DFT results

cubic BaZrO3 (Pm-3m) by r2SCAN -> largest normal-mode wavenumber at the simulation cell's Brillouin-zone center 800.4 cm⁻¹
tetragonal intermetallic TiV3Ru4 (P4/mmm) by AM05 -> mean density of states in a window of roughly ±0.2 eV centred on E_F 1.322 states/eV per atom
tetragonal strontium silver lead sulfide (SrAg2PbS4) (I-42m), +1.5% uniaxial strain along [100] by PBEsol (remark: without LO-TO splitting) -> maximum zone-center phonon frequency (no LO-TO splitting) 312 cm⁻¹
monoclinic cobalt platinum selenide (CoPtSe4) (P2/m) by r²SCAN+rVV10 -> lowest optical phonon frequency at Γ (imaginary shown as negative) 114.8 cm⁻¹
orthorhombic iridium platinum oxide (IrPtO4) (Cmmm) by SevenNet-l3i5 (machine-learned potential) -> largest normal-mode wavenumber at the simulation cell's Brillouin-zone center 732.7 cm⁻¹
monoclinic aluminum telluride (Al2Te3) (Cc) by PBEsol -> lowest optical phonon frequency at Γ (imaginary shown as negative) 40.79 cm⁻¹, ⟨ε_∞⟩ 8.775, directionally averaged long-wavelength refractive index 2.962
rhombohedral cesium bromide (CsBr3) (R-3m) by LDA -> calculated band gap E_g 1.7 eV
Br2ICl (C2/m) by TPSSh -> calculated lowest direct bandgap 2.106 eV
tetragonal BAl2PAs2 (I-4m2) by PBEsol -> ρ_calc 3.602 g/cm3, mean nearest-neighbour distance 2.257 Å, a 3.717 Å, unit-cell edge length c 16.39 Å, mean bond length between the B site and its 4 nearest neighbours 2.177 Å
SrPbSn2O6 (R3) by G0W0+BSE -> index of refraction at 589 nm (excitons included) 2.130
tetragonal Sr3BeN2O (P4/mmm) by MACE-MPA-0 (machine-learned potential) -> cell volume per atom 17 Å^3/atom
trigonal lead iron niobium oxide (Pb3FeNb2O9) (P-3m1) by PBEsol (remark: without LO-TO splitting) -> maximum zone-center phonon frequency (no LO-TO splitting) 762 cm⁻¹
cubic strontium calcium oxide (SrCa3O4) (Pm-3m) by EV93 -> ⟨ε_∞⟩ 3.662, directionally averaged long-wavelength refractive index 1.914, optical anisotropy Δn (n_e − n_o) 0.000
tetragonal La2O2Te (I4/mmm) by r2SCAN -> elastic stiffness c33 106.1 GPa, elastic stiffness c44 21.13 GPa, polycrystalline Poisson's ratio ν (Hill average) 0.290, v_L (polycrystal) 4.301 km/s, S-wave velocity of the polycrystalline material 2.339 km/s, elastic Debye temperature θ_D 275.6 K
monoclinic cobalt lead iodide (CoPb2I6) (C2/m) by HSE06 -> total magnetic moment per atom 0.3 Bohr magnetons per atom
orthorhombic silver aluminum telluride (AgAlTe2) (Pmn2_1) by MS1 -> E_form -0.3 eV atom⁻¹
tetragonal intermetallic Sc2RuPd (P4/mmm) by HSE06 -> average v_F 7.027 10⁵ m/s, Hill shear modulus 65.40 GPa, isotropic Young's modulus in the Voigt–Reuss–Hill (VRH) scheme 169.0 GPa, elastic stiffness c11 253.8 GPa, elastic stiffness c12 81.94 GPa, elastic stiffness c13 79.54 GPa
Cd4HgS4Se (R3m) by PBEsol (remark: without LO-TO splitting) -> maximum zone-center phonon frequency (no LO-TO splitting) 291 cm⁻¹
CaFeOTe (P21/m) by r2SCAN (remark: doubtful: differences from other cells or methods may come from unequal k-meshes, smearings or other settings) -> maximum local spin moment 3.203 Bohr magnetons
hexagonal sodium aluminum silicide (NaAlSi) (P6_3/mmc) by r2SCAN -> cell volume per atom 23 Å^3/atom [lab value: NaAlSi (P4/nmm): volume = 21.03 Å³/atom (diffraction)]
orthorhombic La2O2S (Pnnm) by HSE06 -> calculated band gap E_g 3.9 eV
orthorhombic Fr2Mn2BrCl5 (Amm2), +2.4% uniaxial strain along [100] by PBEsol (remark: not the ground state; without LO-TO splitting) -> maximum zone-center phonon frequency (no LO-TO splitting) 264 cm⁻¹
W by PBEsol -> mean density of states in a window of roughly ±0.4 eV centred on E_F 0.491 states/eV per atom, intraband plasma frequency ω_p (isotropic average) 7.822 eV, direction-averaged ρλ 7.889 10⁻¹⁶ Ω m² [lab value: plasma energy = 6.2 eV (295 K, Drude fit); W (Im-3m): product of resistivity and mean free path = 10.1 10⁻¹⁶ Ω m² (film, by Fuchs' model, Fuchs-Sondheimer fit of resistivity against thickness)]
tetragonal gallium aluminum nitride (Ga2Al3N5) (I4/mmm) by r2SCAN -> a 2.910 Å, unit-cell edge length c 20.60 Å, ρ_calc 5.529 g/cm3, mean nearest-neighbour distance 2.036 Å, shortest Ga–neighbor distance in the first coordination shell 2.058 Å, d_max from Ga to its first coordination shell 2.081 Å